Calculated properties

Task: estimate the r2SCAN result for a film with its surfaces parallel to the (110) planes of InP (indium monophosphide) (≈8 Å thick, P → Sb substitution at the outermost P sites).
Answer: ionization potential (IP) 4.43 eV

Task: estimate the PBEsol result for an ultrathin sheet of Sb2STe2 (remark: doubtful).
Answer: ionization potential (IP) 5.74 eV

Q: What does rSCAN give for an ultrathin sheet of 2H-tungsten(IV) telluride (2-layer slab)?
A: The ionization potential (IP) is 4.81 eV.

Task: estimate the PBEsol result for the (110) surface of Li3Cl2I (space group I4/mmm) (13.7 Å film).
Answer: ionization potential (IP) 6.17 eV

Task: estimate the HSE06@PBE result for the rhombohedral NaCsCl2(11-20) surface (space group R-3m) (t_film = 11.1 Å).
Answer: ionization potential (IP) 6.63 eV

Q: What does HSE06@PBE give for an ultrathin sheet of 3R-molybdenum(IV) sulfide (space group R3m) (2-layer slab) (remark: doubtful)?
A: The ionization potential (IP) is 5.53 eV.
In experiments on MoS2 (2H monolayer, P63/mmc), the ionisation energy is 6.02 eV (monolayer, UPS).

Q: What does r2SCAN+rVV10 give for a sheet of InGaS2 (space group R3m) (1 layer) (remark: doubtful)?
A: The ionization potential (IP) is 6.86 eV.

Q: What does HSE06 give for the tetragonal Ga3AsSb2(100) surface (space group I-4m2) (t_film = 10.6 Å)?
A: The ionization potential (IP) is 4.91 eV.

Task: estimate the PBEsol result for the orthorhombic Zn3MgS4(100) surface (space group Pmn2_1) (t_film = 3.8 Å).
Answer: ionization potential (IP) 6.36 eV

Q: What does r2SCAN+D4 give for an ultrathin sheet of beta-gallium monoselenide (space group P6_3/mmc) (2-layer slab)?
A: The ionization potential (IP) is 5.74 eV.
Experiment gives GaSe (P-6m2) an ionisation energy of 5.4 eV (ultraviolet photoemission in ultrahigh vacuum).

Task: estimate the r2SCAN+rVV10 result for an ultrathin sheet of orthorhombic MoWO6 (space group Pmn2_1) (2-layer slab).
Answer: ionization potential (IP) 9.19 eV

Q: What does LDA give for the tetragonal Ga2PAs(100) surface (space group P-4m2) (t_film = 17.7 Å)?
A: The ionization potential (IP) is 5.22 eV.